{"formula": "ZnS", "sg": "P63mc", "lab value": "ZnS (8-layer polytype, P63mc): volume = 19.71 Å³/atom (diffraction)", "xc": "MACE-MPA-0 (machine-learned potential)", "volume [Å³/atom]": 20.2}